Crystal  Symmetry  System  Theory  Volume [Å3/atom]  experimental value
fcc Au  -  -  EAM (force field)  16.9  volume = 16.88 Å³/atom (293 K, diffraction)
LaFe2Si2  I4/mmm  -  TM  15.8  -
MgGeSe3  R-3  -  DFT (LDA)  21.8  -
SbB3P2As2  P3m1  -  r²SCAN+D3(BJ)-ATM+SOC  15.6  -
Sc3Pd2Al3Si  P-62m  -  DFT (r2SCAN)  17.5  -
Ba2Zn4Bi3P  C222  -  DFT (r2SCAN)  26.3  -
ordered Al0.25Ga0.75As0.5Sb0.5  C2  -  DFT (PBEsol)  25.5  -
CaPbC4N4S4  C2  -  hybrid DFT (HSE06)  18.7  -
Rb2Na2ThO4  C2/m  -  r²SCAN+D4  19.4  -
LaZnSi  P-6m2  -  DFT (r2SCAN)  22.6  -
YHOSe  P2_1/m  -4.5% biaxial strain in the (001) plane  DFT (PBEsol)  15.5  -
CsH2I  Pmmn  -  rVV10  29.8  -
Bi2CrAlO6  R3  -  DFT (PBEsol)  11.3  -
Mg2V2O7  C2/m  -  optB86b-vdW+U  12.3  Mg2V2O7 (P-1): volume = 12.13 Å³/atom (diffraction)
TaWSSe3  P3m1  -  optB88-vdW  21.4  -
ScGeSbSe4  R3m  -  r²SCAN+rVV10  25.0  -
CaNi3Al2  P6/mmm  -  hybrid DFT (HSE06)  15.0  -
Sr2Ca2Cd2P2BiSb  Cm  -  CAM-B3LYP+SOC  29.3  -
Ti3Zn2Al  P2/m  -  hybrid DFT (HSE06)  15.6  -
TiNb5  C2/m  -  DFT (PBEsol)  17.3  -
InGaP2  Cm  -  hybrid DFT (HSE06)  23.0  -
ordered In0.25Al0.75P0.25As0.75  Pmm2  at 4 GPa  DFT (r2SCAN)  22.4  -
alpha-MoCl3  C2/m  -  rVV10  22.7  volume = 22.22 Å³/atom (diffraction)
SbAu3  Pmmn  -  hybrid DFT (HSE06)  19.8  -
ordered In0.5Al0.25Ga0.25Sb0.25As0.75  Cm  -  hybrid DFT (HSE06)  27.1  -
ZrTi2C  Cmmm  -  DFT (PBEsol)  15.4  -
rock-salt CaO  Fm-3m  -1% biaxial strain in the (110) plane  DFT (LDA)  13.0  unstrained CaO (Fm-3m): volume = 13.97 Å³/atom (293 K, diffraction)
LaPtSi  I4_1md  -1.5% biaxial strain in the (001) plane  DFT (LDA)  20.9  -
InGa2Al3P6  Pmm2  -  DFT (r2SCAN)  21.2  -
YAl2Ga2  I4/mmm  -  N12  19.1  -
In7P2As3Sb2  R3m  -  hybrid DFT (HSE06)  29.4  -
CaBePH  P3m1  -  DFT (LDA)  12.6  -